First-principles data

Experimentally, GaS (layered hexagonal, P63/mmc) has a band gap of 2.52 eV (photoconductivity spectroscopy). GaS (space group Fm-3m) was studied in r²SCAN, where its theoretical band gap E_g equals 0.00 eV.

Within HSEsol+SOC, ScTa5 (space group Cmmm) (at 1 GPa) is found to have a theoretical band gap E_g of 0.00 eV.

Within r²SCAN, Ni2O3 (space group Cmcm) is found to have a theoretical band gap E_g of 0.00 eV.

Within SOGGA11, Au3Pd3Mn2 (space group Pmmm) is found to have a theoretical band gap E_g of 0.00 eV.